* ThNiSn in F-43m: r2SCAN+rVV10 formation energy -0.73 eV per atom
* beta-MgMoO4 in C2/m: r2SCAN+U calculated band gap 4.15 eV; vs experimental value: band gap = 4.97 eV (single crystal, optical absorption edge)
* LiLaAlGe₂ in #156: the RPA on formation and cohesion (on r2SCAN's orbitals) formation energy by the RPA -0.48 eV per atom
* LiZrGa in #129: r²SCAN shear modulus 33 GPa, Young's modulus 85 GPa
* RbLiCdTe2 in I-4m2: HSE06 calculated band gap 2.28 eV
* rock-salt ScSe in #225: r²SCAN formation energy -1.80 eV per atom
* Ba₂TeSe₂ in #139: diffusion Monte Carlo on cohesion (with LDA's fixed nodes, against r2SCAN+rVV10) correction by diffusion Monte Carlo to the cohesive energy -0.29 eV per atom
* SrS₃ in #41: an optimally tuned hybrid (PBE-based, with a spin-orbit correction) calculated excess of the least direct gap over the band gap, by the optimally tuned hybrid 0.00 eV
* BaSrSiO₄ in #11: HSE06 calculated band gap 6.53 eV
* NbCu₂ in #191, (213̄0) slab: r²SCAN surface energy 2.50 J/m²
* K₂SiN₂ in #122: r²SCAN density 3.28 g/cm³, energy above competing phases 224 meV/atom, cohesive energy 3.68 eV/atom
* Ho₅Ir₂O₁₂ in #12, nonmagnetic calculation: r²SCAN volume 13.0 Å³ per atom